First-principles data

| Formula | Space group | Functional | Result | experimental value |
|---|---|---|---|---|
| NaCl-type tantalum monosulfide | - | r2SCAN | D_calc 11.26 g/cm³; cohesion energy 5.66 eV per atom; D(E_F) 0.803 per eV per atom | TaS (phase not stated): density = 9.2 g/cm³ |
| Mg6Ni | Cmcm, No. 63 | r2SCAN | total magnetic moment per atom 0.00 μB per atom | - |
| trirutile cobalt tantalate | - | HSE06 | calculated minimum direct band gap 4.00 eV; D_calc 8.33 g/cm³; energy relative to competing phases -39 meV atom⁻¹ | optical gap = 3.22 eV (taking the gap as direct, at an unstated temperature, by diffuse reflectance, on a powder) |
| Cu2HgSiTe2Se2 | C2 | HSE06 | calculated E_g 0.84 eV | - |